According to r2SCAN meta-GGA, Sn₂In₄Au₃ (space group P3̄m1, #164) (uniaxially strained by +1.5% along [0001]) has a volume of 24.3 Å³/atom.
According to DFT (PBEsol), In2AlGaO6 (space group Cm) (+1.6% biaxial strain in the (001) plane) has a lattice constant a of 12.27 Å, a lattice constant b of 3.219 Å, a lattice constant c of 5.966 Å, a density of 6.015 g/cm³, a mean distance to the nearest neighbour of 1.926 Å and a shortest distance from Ga to its first shell of neighbours of 1.848 Å.
According to PET-OMat-S (machine-learned potential), MgCo2Sn2S2 (space group C2/m) has a bulk modulus of 62 GPa.
According to PW91, B82 InNi₂ has an energy of formation of 0.05 eV/atom.
According to HSE06 hybrid DFT, Fe4N (space group Pm-3m) has a calculated band gap of 0.00 eV.
At the DFT (PBEsol) level, CuO (space group Fm-3m) shows a density of states within about 0.2 eV of the Fermi level of 0.752 states/eV per atom and a mean Fermi velocity of 4.589 10⁵ m/s.
At the r2SCAN meta-GGA level, ZnCu₂SiSe₄ (space group I4̄, #82) shows a lattice constant a of 5.559 Å, a lattice constant c of 10.94 Å, a density of 5.269 g/cm³ and a mean distance to the nearest neighbour of 2.353 Å. Experimentally, ZnCu2SiSe4 (orthorhombic wurtz-stannite, Pmn21) has a density of 5.22 g/cm³ (observed).
At the SevenNet-0 (machine-learned potential) level, SnHgCu₂S₄ (space group I4̄2m, #121) shows a volume of 22.0 Å³/atom.
At the r2SCAN meta-GGA level, SrO2 (space group I4/mmm) shows a shear modulus (Hill average) of 49.01 GPa, a Young's modulus (Hill average) of 123.7 GPa, an elastic constant C11 of 178.3 GPa, an elastic constant C12 of 68.63 GPa and an elastic constant C13 of 41.54 GPa.
At the r2SCAN meta-GGA level, ordered In₀.₇₅Al₀.₂₅P (space group P4̄3m, #215) ((001) biaxial strain, ε = +2.4%) shows a volume of 24.8 Å³/atom.
According to PBE+D3, Sn₂Cu₂CeLa (space group P3̄m1, #164) has a largest spin moment on one atom of 0.760 μB.
At the DFT (PBEsol) level, InAl2PAs2 (space group I-4m2) (at 0.5 GPa) shows a hole mass (harmonic mean over directions) of 0.205 m_e.
At the Tersoff (force field) level, ordered Ge₀.₉Si₀.₁ (space group I4̄m2, #119) ([100]–[001] shear strain: +0.75%) shows an energy relative to the unstrained cell of 0.264 meV/atom and a shear stress of 0.505 GPa.
According to GW (G₀W₀@LDA), HfO₂ (space group P4₂/nmc, #137) ((001) biaxial strain, ε = -1.2%) has a calculated smallest direct gap of 6.598 eV. Experimentally, unstrained HfO2 (monoclinic, P21/c) has a smallest direct gap of 5.61 eV (powder, 300 K, diffuse reflectance).
According to r2SCAN+D3(BJ), TiPt3SSe7 (space group Pm) (+2.4% uniaxial strain along [010], other dimensions held) has a calculated band gap of 0.00 eV.
At the DFT-LDA level, NiPt₂Fe (space group P4/mmm, #123) ([100]–[001] shear strain: +1.5%) shows a density of states within about 0.2 eV of the Fermi level of 0.936 states/eV per atom, a mean Fermi velocity of 3.310 10⁵ m/s, a spin polarisation near the Fermi level of -52.49 %, a largest spin moment on one atom of 2.991 μB, an energy relative to the unstrained cell of 1.190 meV/atom and a shear stress of 2.034 GPa.
According to DFT (PBE), ordered Hg₀.₅Zn₀.₅Se₀.₅Te₀.₅ (space group R3m, #160) has a lowest optical phonon at the zone centre (negative if imaginary) of 30.73 cm⁻¹.
At the DFT (PBEsol) level, ordered YIn₀.₅Ga₀.₅N₂ (space group R3m, #160) shows a mean electron mass of 0.32 m_e.
According to GFN1-xTB (tight binding), Bi₃Te₂Se (space group P3m1, #156) ((0001) biaxial strain, ε = -1.6%) has an energy relative to the unstrained cell of 2.647 meV/atom and a mean in-plane stress, positive in tension of -0.886 GPa.
At the DFT (PBEsol) level, lonsdaleite (C) (space group P6₃/mmc, #194) shows an elastic constant C33 of 1346 GPa, an elastic constant C44 of 464.1 GPa, a Poisson's ratio (Hill average) of 0.077, a Vickers hardness (empirical estimate) of 80.86 GPa, a longitudinal speed of sound in a polycrystal of 18.13 km/s and a transverse speed of sound in a polycrystal of 12.28 km/s. When C (diamond, Fd-3m) is measured, the Poisson's ratio is 0.07 (298 K), the Vickers hardness is 10060 kgf/mm² (298 K), the longitudinal speed of sound is 18.5 km/s (natural diamond) and the transverse speed of sound is 12.8 km/s.
According to DFT (PBEsol), ordered Ta₀.₁₂₅Nb₀.₈₇₅C (space group Fmm2, #42) (fixed TaNb₇N₈ cell) has a density of states within about 0.4 eV of the Fermi level of 0.694 states/eV per atom.
According to DFT-LDA, Lu₂MgO₄ (space group I4/mmm, #139) (under 4.5 GPa pressure) has a change in volume of -2.285 %.
According to vdW-DF-C09, Al₂O₃ (space group P3₁21, #152) has a volume of 11.9 Å³/atom. Experimentally, Al2O3 (R-3c) has a volume of 8.47 Å³/atom (diffraction).
At the HSE06@PBE level, LuRbPI (space group R3m, #160) (under 4 GPa pressure) shows a calculated smallest direct gap of 2.753 eV.
According to DFT (PBE), In4Sb3As (space group P-43m) has a lattice constant a of 6.524 Å, a density of 5.378 g/cm³ and a mean distance to the nearest neighbour of 2.778 Å.
According to DFT (PBEsol), β-Sn (space group I41/amd) (-1% biaxial strain in the (001) plane) (remark: without LO-TO splitting) has a top optical phonon of 139 cm-1. In experiments on unstrained Sn (beta-Sn, body-centred tetragonal, I41/amd), the highest zone-centre phonon is 125.1 cm⁻¹ (300 K, Raman scattering).
At the DFT (PBEsol) level, LaReZn2 (space group P4/mmm) shows a mean Fermi velocity of 3.161 10⁵ m/s.
At the PET-OMat-S (machine-learned potential) level, ordered BeSe₀.₂₅S₀.₇₅ (space group P4̄3m, #215) shows a shear modulus (Hill average) of 62.08 GPa, a Young's modulus (Hill average) of 150.8 GPa, an elastic constant C11 of 148.0 GPa, an elastic constant C12 of 57.92 GPa, an elastic constant C44 of 76.94 GPa and a Poisson's ratio (Hill average) of 0.214.
According to PET-MAD-S 1.6 (machine-learned potential), SrPbTi2O6 (space group P4/mmm) (+2.25% biaxial strain in the (001) plane) has a volume of 12.4 Å³/atom.
At the GLLB-SC level, K2AgSbBr6 (space group Fm-3m) shows a calculated band gap of 1.56 eV.
At the DFT (PBEsol) level, ordered Sn₀.₅Ge₀.₅AlO₃ (space group R3, #146) (ε_biax = +2.4% in the (0001) plane, all other strains zero) shows a mean electron mass of 0.71 m_e.
At the PBEsol+D3 level, ordered In₀.₅Al₀.₅P (space group P4̄m2, #115) ((001) biaxial strain, ε = +0.5%) shows a calculated band gap of 1.49 eV. Experiment gives In0.5Al0.5P (alloy, F-43m) a smallest direct gap of 2.69 eV (film, 5 K).